Computed values

HSE06 gives Cs3PdBi (space group Cmcm, No. 63) a theoretical minimum direct energy gap of 0.20 eV. r2SCAN gives NaOH (space group Cmcm) a formation energy per atom of -1.44 eV atom⁻¹. When it is measured, the formation enthalpy is -425.8 kJ/mol, or -1.471 eV/atom (powder, 298.15 K, solution calorimetry in water). r2SCAN+U predicts that Bi4CuCoO8 (space group P4/n, No. 85) has a site magnetic moment (max.) of 2.49 Bohr magnetons and a spontaneous magnetization of 0.00 T. r2SCAN gives PdBe3B (space group R3m, No. 160) a formation energy per atom of -0.04 eV atom⁻¹. r2SCAN+rVV10 predicts that Li5BiI2 (space group R3m) has a V/N of 27.4 Å³ per atom. HSE06 gives RbCeAuSe3 (space group Cmcm) a theoretical minimum direct energy gap of 1.58 eV. DD-RSH-CAM with spin-orbit coupling gives cotunnite (lead dichloride) (space group Pnma, No. 62) a theoretical DD-RSH-CAM minimum direct gap minus fundamental gap of 0.18 eV. r2SCAN+D3 predicts that zirconium diiodide (space group P31m, No. 157) has a V/N of 33.1 Å³ per atom. As measured, ZrI2 (P21/m) has a volume of 31.61 Å³/atom (diffraction). r2SCAN+rVV10 gives Hf9Os7Hg2Sb2 (space group P4mm, No. 99) a V/N of 19.0 Å³ per atom. r2SCAN predicts that CsHg4Sb3 (space group P4/mmm, No. 123) has a formation energy per atom of -0.13 eV atom⁻¹. r2SCAN+rVV10 predicts that Na2Pd2PtS4 (space group Immm, No. 71) has a ρ of 5.89 g/cc and a cohesive energy of the solid of 4.06 eV atom⁻¹. r2SCAN+U gives La2MnPtO6 (space group P21/c, No. 14) a theoretical minimum direct energy gap of 2.00 eV. r2SCAN+U predicts that Li3Ni3FeO8 (space group C2/m, No. 12) has a net magnetization of 0.20 Bohr magnetons per atom. r2SCAN+rVV10 gives Sr4Ag2C6Se5 (space group P-1, No. 2) a formation energy per atom of -1.09 eV atom⁻¹. PBE predicts that Li2Ba2Te3 (space group R-3m, No. 166) has a ρ of 4.52 g/cc, an energy above the convex hull of competing phases of 15 meV atom⁻¹ and a cohesive energy of the solid of 3.51 eV atom⁻¹. r2SCAN predicts that Ga4NbO8 (space group C2/m, No. 12) has a ρ of 5.56 g/cc, an energy above the convex hull of competing phases of 28 meV atom⁻¹ and a cohesive energy of the solid of 5.34 eV atom⁻¹.